Calculated properties

At the MACE-MPA-0 (machine-learned potential) level, orthorhombic zinc silicon nitride [Pna2₁] ((001) plane strained biaxially by +0.5%) shows a volume per atom of 11 Å³/atom.
According to PBEsol, trigonal Al3 Au2 [P3̄m1] has a volume per atom of 18 Å³/atom.
At the r2SCAN level, orthorhombic ordered Mg₀.₂₅Cd₀.₂₅Zn₀.₅Te [Amm2] shows a ρ of 4.877 g/cm^3, a mean nearest-neighbor separation of 2.692 Å, an a-axis length of 4.477 Å, a unit-cell edge length b of 10.69 Å, a cell length c of 11.07 Å and an average distance from the Te site to its 4 nearest neighbors of 2.740 Å.
At the HSE06 level, tetragonal Al1 Au2 Ba1 Zn1 [I4̄m2] (same cell size and shape as BaMgAu₂Zn) shows a D(E) averaged from about 0.2 eV below to about 0.2 eV above EF of 0.395 states/eV per atom.
According to PBEsol, Sn4S5 [I4/m] has a D(E) averaged from about 0.2 eV below to about 0.2 eV above EF of 0.420 states/eV per atom.
At the r2SCAN level, trigonal La1 Mg1 Ni2 Si2 [P3̄m1] shows an a-axis length of 4.094 Å, a cell length c of 7.008 Å, a ρ of 5.497 g/cm^3 and a mean nearest-neighbor separation of 2.554 Å.
According to AM05, monoclinic ordered Ga₀.₂Al₀.₈Sb [Cm] has a ΔHf of -0.1 eV/atom.
At the rVV10 level, tetragonal C1 Mo2 Si2 Sr1 [P4/mmm] shows a volume per atom of 17 Å³/atom.
According to LDA, α-SnS [Pnma] (-3% biaxial strain in the (001) plane) has a computed smallest direct gap of 0.699 eV. Measurements on unstrained SnS (alpha-SnS, orthorhombic Pnma) find a smallest direct gap of 1.3 eV (single crystal, 300 K, spectroscopic ellipsometry).
According to SevenNet-0 (machine-learned potential), monoclinic O6 Pb1 Sr2 Zr1 [Pm] has a volume per atom of 20 Å³/atom.
According to r2SCAN+rVV10, orthorhombic Co2 La1 Sb2 [Fmmm] has a volume per atom of 20 Å³/atom.
At the vdW-DF3-opt2 level, hexagonal As1 K1 Zn1 [P6̄m2] shows a volume per atom of 26 Å³/atom. In the lab, As1 K1 Zn1 (P63/mmc) shows a volume of 26.43 Å³/atom (diffraction).
At the PET-MAD-S 1.6 (machine-learned potential) level, FeB-type titanium monosilicide shows a volume per atom of 15 Å³/atom.
According to HSE06, Cu2AgSn2 [P-3m1] has a ΔHf of 0.1 eV/atom.
At the PET-MAD-S 1.6 (machine-learned potential) level, SbSO [I4/mmm] (+2% uniaxial strain along [110], other dimensions held) shows a strain energy per atom of 3.889 meV atom⁻¹ and a σ (uniaxial, tension positive) of 3.572 GPa.
According to rev-vdW-DF2, Ag2CuAuGa8 [I4/mmm] has a ΔHf of -0.1 eV/atom.
At the LDA level, Sn3Si5GeC3 [Cm] (+3% biaxial strain in the (001) plane) shows a computed bandgap of 0.0 eV.
According to HSE06, rhombohedral In2 O6 Si1 Zn1 [R3] has a computed bandgap of 3.7 eV.
According to LDA, Sc2C [P63/mmc] has a volume per atom of 17 Å³/atom.
At the r2SCAN level, trigonal Ba1 Ir1 O6 Si1 [P312] (under uniaxial strain of +2% in the [112̄0] direction) shows a net spin moment of 0.3 μB/atom.
At the rVV10 level, monoclinic ordered CaGe₂As₀.₅P₁.₅ [Pm] (+2.25% [010]/[001] shear strain) shows a D(E) averaged from about 0.2 eV below to about 0.2 eV above EF of 0.061 states/eV per atom, a strain energy per atom of 1.679 meV atom⁻¹ and a τ of 1.062 GPa.
According to PET-OMAD-S (machine-learned potential), rhombohedral ordered In₀.₆Ga₀.₄As₀.₈P₀.₂ [R3m] has a lowest zone-centre optic mode frequency (negative when imaginary) of 32.51 cm-1, a lattice thermal conductivity (κxx + κyy + κzz)/3 at 300 K of 14.41 W m⁻¹ K⁻¹, a lattice thermal conductivity perpendicular to the c axis at 300 K of 15.16 W m⁻¹ K⁻¹ and an average κL at 300 K (isotopically pure) of 14.49 W m⁻¹ K⁻¹.
At the LDA level, tetragonal ruthenium monoaluminide [P4/mmm] shows a volume per atom of 13 Å³/atom. In the lab, RuAl (Pm-3m) shows a volume of 13.39 Å³/atom (diffraction).
According to SevenNet-l3i5 (machine-learned potential), rhombohedral H6 Pd1 Pt1 [R3̄] ((101̄0) plane strained biaxially by +1.6%, remaining dimensions unchanged) has a lowest zone-centre optic mode frequency (negative when imaginary) of -381.6 cm-1.
According to r2SCAN, GeSi3 [P2/m] (-1.5% biaxial strain in the (010) plane, other dimensions held) has a computed bandgap of 0.4 eV.
According to PBEsol, cubic Ag1 As1 Sr2 [Fm3̄m] (remark: without LO-TO splitting) has a highest optical phonon frequency at Γ of 125 cm-1.
At the PBEsol level, hexagonal Br1 F2 Rb1 [P6₃/mmc] ((0001) plane strained biaxially by +2%, remaining dimensions unchanged) (remark: without LO-TO splitting) shows a highest optical phonon frequency at Γ of 502 cm-1.
According to PBEsol, orthorhombic Fe2 Mg1 O3 [Immm] has a computed bandgap of 0.0 eV.
According to r2SCAN, triclinic ordered CdSi₀.₅Ge₀.₅P₀.₅As₁.₅ [P1] has a ΔHf of -0.2 eV/atom.
At the PBEsol level, rhombohedral Al1 W3 Zr2 [R3̄m] shows a ΔHf of -0.2 eV/atom.
At the PBEsol level, SnAs [P63/mmc] shows a volume per atom of 24 Å³/atom.
According to BLYP, tetragonal Au2 Nb1 [I4/mmm] has a D(E) averaged from about 0.2 eV below to about 0.2 eV above EF of 0.917 states/eV per atom and an average band velocity magnitude at EF of 3.040 10⁵ m/s.